Simulation summary

We ran r²SCAN on Hf4FeP [P4/mcc, tetragonal] and found that its density is 12.28 g/cm³, its energy above competing phases is 120 meV/atom, its cohesive energy is 6.10 eV/atom and its states at Fermi level is 0.68 per eV per atom. We ran r2SCAN+D4 on SbBr2F [Cm, monoclinic] and found that its net magnetic moment is 0.00 μB per atom. When marcasite-type FeP2 [Pnnm, orthorhombic] is calculated with GGA-PBE, the shear modulus is 154.9 GPa and the Young's modulus is 362 GPa. When Ca4Bi2O [I4/mmm, tetragonal] is calculated with r2SCAN+rVV10, the formation energy is -1.76 eV per atom. We ran GGA-PBE on LiRh [Pm-3m, cubic] and found that its net magnetic moment is 0.00 μB per atom. We ran r²SCAN on perovskite TbMnO3 and found that its volume is 11.4 Å³ per atom. In experiments on it, the volume is 11.49 Å³/atom (diffraction). We ran HSE on LiYBe2F8 [I-4m2, tetragonal] and found that its computed band gap is 10.59 eV. When MnRhBi [P4/nmm, tetragonal] is calculated with the learned potential PET-OMATPES, at its own relaxed structure and not DFT's, the volume, as a learned potential alone relaxes it is 19.80 Å³ per atom, the formation energy, as a learned potential alone relaxes it is -0.255 eV per atom and the energy above rivals, as a learned potential alone relaxes it is 75 meV per atom. When NaSO2 [P2/c] is calculated with HSE, the computed band gap is 3.46 eV. When Na2MnN2 [Ibam, orthorhombic] is calculated with r²SCAN, the density is 3.30 g/cm³, the energy above competing phases is -29 meV/atom and the cohesive energy is 3.37 eV/atom. We ran GGA-PBE on Hf2TaVO6 [P-1, triclinic] and found that its density is 8.19 g/cm³, its energy above competing phases is 202 meV/atom and its cohesive energy is 7.19 eV/atom. We ran r2SCAN+rVV10 on Cu(OH)Cl [P21] and found that its largest atomic moment is 0.64 μB, its magnetisation is 0.00 T and its lead of parallel spins over the best other order is -3 meV per magnetic atom. When AgAsP2S6 [P2_1, monoclinic] is calculated with r²SCAN, the net magnetic moment is 0.00 μB per atom. When Gd2OS2 [P21/c] is calculated with r²SCAN, the net magnetic moment is 0.00 μB per atom. When MnF2 [Pbcn, orthorhombic] is calculated with r2SCAN+U, the computed least direct gap is 3.88 eV. Experiment gives MnF2 (rutile, P42/mnm) a band gap of 9.0 eV. We ran r2SCAN+rVV10 on Cs3Au3SbP [R3m, rhombohedral] and found that its formation energy is -0.57 eV per atom. When TiSnO3 [R-3] is calculated with HSE, the computed least direct gap is 3.00 eV, the density is 4.17 g/cm³ and the energy above competing phases is 7 meV/atom. When Cs2CdTcCl6 [Fm-3m, cubic] is calculated with r²SCAN, the density is 3.91 g/cm³, the energy above competing phases is 128 meV/atom and the cohesive energy is 3.20 eV/atom. We ran r2SCAN+U+rVV10 on CuNi(OH)6 [P1, triclinic] and found that its computed band gap is 0.18 eV. When MgCoF6 [P-31c, trigonal] is calculated with r2SCAN+U, the volume is 10.8 Å³ per atom. When NaCu2NbS4 [Ama2, orthorhombic] is calculated with GGA-PBE, the volume is 24.9 Å³ per atom. Experiment gives it a volume of 23.76 Å³/atom (293 K, diffraction). We ran r2SCAN+U+rVV10 on CsFeBr4 [Pnma, orthorhombic] and found that its largest atomic moment is 3.89 μB, its magnetisation is 0.00 T and its lead of parallel spins over the best other order is -11 meV per magnetic atom. When TaWNi2B2 [P2_1/m, monoclinic] is calculated with r²SCAN, the formation energy is -0.52 eV per atom. When GaIr3Se5 [Pmn21] is calculated with r2SCAN+rVV10, the density is 10.34 g/cm³ and the cohesive energy is 4.80 eV/atom. We ran r²SCAN on CrNiRh [C2/c, monoclinic] and found that its net magnetic moment is 0.00 μB per atom. We ran r2SCAN+U on LiCoNbO4 [P212121] and found that its formation energy is -2.40 eV per atom. When BaYb2NiO5 [Immm, orthorhombic] is calculated with HSE, the net magnetic moment is 0.00 μB per atom. We ran rev-vdW-DF2 on vacancy-ordered double perovskite Rb2TeBr6 and found that its net magnetic moment is 0.00 μB per atom. We ran r2SCAN+rVV10 on Cr2SI2 [Fddd, orthorhombic] and found that its net magnetic moment is 1.60 μB per atom. When Ba3Mn4Pd2As6 [I4/mmm, tetragonal] is calculated with r²SCAN, the formation energy is -0.92 eV per atom. We ran r²SCAN on Ce4Ni15Al5 [Amm2] and found that its volume is 14.3 Å³ per atom. We ran r2SCAN+D3 on Gd4TeSeS4 [P2/m, monoclinic] and found that its computed least direct gap is 2.07 eV.